DFT results

formula; symmetry; case; method; remark; highest optical phonon frequency at Γ [cm-1]; experiment
tetragonal AgMgRbTe2; I-4m2; -; DFT (PBEsol); without LO-TO splitting; 254; -
cubic InNiZnSc; F-43m; -; DFT (PBEsol); without LO-TO splitting; 240; -
tetragonal VYO4; P4/nbm; -; DFT (PBEsol); without LO-TO splitting; 798; VYO4 (I41/amd): highest zone-centre phonon 891.1 cm⁻¹ (Raman)
rhombohedral SnPb3Se4; R-3m; -2% (0001) biaxial strain; DFT (r2SCAN); without LO-TO splitting; 162; -